Compound, Space group, observed, Functional, Cell volume per atom [Å3/atom]
MgAl2HfN4, "R-3m, #166", -, r²SCAN, 11.0
K2ZrO2(O2), "P-1, #2", -, r²SCAN, 16.8
Ni2ZrAl, "Fm-3m, #225", -, r²SCAN, 14.1
Ba2CaO2I2, "I4/mmm, #139", -, r²SCAN, 28.0
Bi2Te, "P-3m1, #164", -, r2SCAN+D4, 35.4
CaCd(SO4)2, "I-4m2, #119", -, r²SCAN, 12.2
manganese monogermanide, "P63/mmc, #194", -, r²SCAN, 16.3
Zn2TiGeO6, "R3, #146", -, r²SCAN, 10.1
NaTe2, Pnnm, -, r2SCAN+rVV10, 32.2
γ′-vanadium pentoxide, -, V2O5 (Pmmn): volume = 12.91 Å³/atom (diffraction), r²SCAN, 13.8
orthorhombic lanthanum dititanate, "Cmc21, #36", La2Ti2O7 (P21): volume = 12.65 Å³/atom (diffraction), r2SCAN+U, 12.7
ZnTa2O6, P321, ZnTa2O6 (Pbcn): volume = 11.32 Å³/atom (diffraction), r2SCANh, 11.4
Mg3Rh3Bi, "R-3m, #166", -, r²SCAN, 17.7
MnFe3Co2Si2, "R3m, #160", -, r²SCAN, 10.7
BaNi7Sn12, Im-3, -, r²SCAN, 21.8
SrSc2Te4, "Pnma, #62", -, r2SCAN+rVV10, 30.6